Calculated properties

| formula | symmetry | case | functional | remark | result | experiment |
|---|---|---|---|---|---|---|
| SnSi3Ge4 | Pmm2 | -3% biaxial strain in the (001) plane | r2SCAN | - | a 3.895 angstrom; lattice parameter b 7.804 angstrom; cell parameter along the c axis 5.803 angstrom; density ρ 4.646 g cm⁻³; average nearest-neighbour interatomic distance 2.396 angstrom; shortest Sn–neighbor distance in the first coordination shell 2.561 angstrom | - |
| monoclinic Ga₂Al₂PAs₃ | Cm, No. 8 | - | GFN1-xTB (tight binding) | - | V/N 22.5 Å³ per atom | - |
| orthorhombic LuVIn | Fmm2, No. 42 | under biaxial strain of -0.75% in the (010) plane | PBEsol | - | a 4.778 angstrom; lattice parameter b 4.852 angstrom; cell parameter along the c axis 10.55 angstrom; density ρ 9.253 g cm⁻³; average nearest-neighbour interatomic distance 2.871 angstrom; shortest Lu–neighbor distance in the first coordination shell 2.938 angstrom | - |
| tetragonal Ba₂TiSnO₆ | P4/mmm, No. 123 | uniaxial strain ∥ [100]: +3% | PBEsol | - | CBM effective mass 0.39 m0 | - |
| Zn6S3SeTe2 | P3m1 | - | PW91 | - | V/N 23.5 Å³ per atom | - |
| tetragonal copper(II) sulphide | P4₂/mmc, No. 131 | - | PBE | - | V/N 18.4 Å³ per atom | CuS (P63/mmc): volume = 16.82 Å³/atom (55 K, diffraction) |
| tetragonal vanadium difluoride | P4₂/mnm, No. 136 | under biaxial strain of -1% in the (001) plane | HSE03 | - | largest single-site spin moment (m_max) 2.730 Bohr magnetons | - |
| trigonal GaAlNP | P3m1, No. 156 | - | LDA | - | lowest zone-centre optic mode frequency (negative when imaginary) 112.0 1/cm | - |
| rhombohedral metallic silver | R3̄m, No. 166 | uniaxial strain ∥ [11̄00]: +1.5% | PBEsol | - | average DOS within approximately ±0.2 eV of the Fermi level 0.275 states/eV per atom; average vF 13.19 10⁵ m/s; uniaxial normal stress (compression negative) 1.607 GPa | - |
| orthorhombic TiW | Cmmm, No. 65 | under biaxial strain of -1% in the (001) plane | EAM (force field) | - | strain energy 4.079 meV per atom; half-trace of the in-plane stress tensor (compression negative) -3.959 GPa | - |
| B2 CoFe | Pm-3m | -3.6% biaxial strain in the (001) plane | PET-OMat-S (machine-learned potential) | without LO-TO splitting | top zone-centre optical mode 255 1/cm | - |
| cubic elemental barium | Im3̄m, No. 229 | - | PBEsol | - | Voigt-Reuss-Hill Poisson ratio ν_VRH 0.221 | Poisson's ratio = 0.28 (bcc, polycrystal, derived from measured elastic moduli) |
| rhombohedral InGa₄P₂Sb₃ | R3m, No. 160 | +1.5% biaxial (0001) strain at constant perpendicular cell length | PBEsol | - | calculated band gap 0.00 eV | - |
| tetragonal Si₃GeSn₂ | I4̄m2, No. 119 | under 2 GPa | GFN1-xTB (tight binding) | without LO-TO splitting | top zone-centre optical mode 384 1/cm | - |
| rhombohedral Mg₂GeHgO₄ | R3m, No. 160 | - | PBE+D3(BJ) | - | ΔEf -1.67 eV per atom | - |
| tetragonal Pt₂NiCu₉ | P4/mmm, No. 123 | - | PW91 | doubtful | average DOS within approximately ±0.4 eV of the Fermi level 0.464 states/eV per atom | - |
| monoclinic PbWO₅ | Pm, No. 6 | - | mBJ | - | hole effective mass (harmonic mean over directions) 2.381 m0 | - |
| monoclinic Al₂Ga₂P₃As | Pm, No. 6 | uniaxial strain ∥ [100]: -0.8% | PBEsol | - | hole effective mass (harmonic mean over directions) 0.302 m0; strain energy 0.702 meV per atom; uniaxial normal stress (compression negative) -1.276 GPa | - |
| WMoSe4 | Pmma | +2% biaxial strain in the (100) plane | PBE+D3(BJ) | without LO-TO splitting | top zone-centre optical mode 332 1/cm | - |
| trigonal zinc germanium dinitride | P3m1, No. 156 | uniaxial strain ∥ [112̄0]: +2.4% | LDA | - | lowest zone-centre optic mode frequency (negative when imaginary) 119.8 1/cm | - |
| Pb3CdS4 | R-3m | - | PBEsol | doubtful | CBM effective mass 0.24 m0 | - |
| orthorhombic TaNbO₅ | Cmcm, No. 63 | - | r2SCAN | - | a 7.420 angstrom; lattice parameter b 9.579 angstrom; cell parameter along the c axis 7.423 angstrom; density ρ 4.455 g cm⁻³; average nearest-neighbour interatomic distance 1.906 angstrom | - |
| monoclinic BiSbSeTe₂ | Cm, No. 8 | - | HSE06 | - | calculated Eg^dir 0.226 eV | - |
| Li2CdZnF6 | R3 | -0.5% biaxial strain in the (11-20) plane | HSE06@PBE | - | calculated band gap 6.30 eV | - |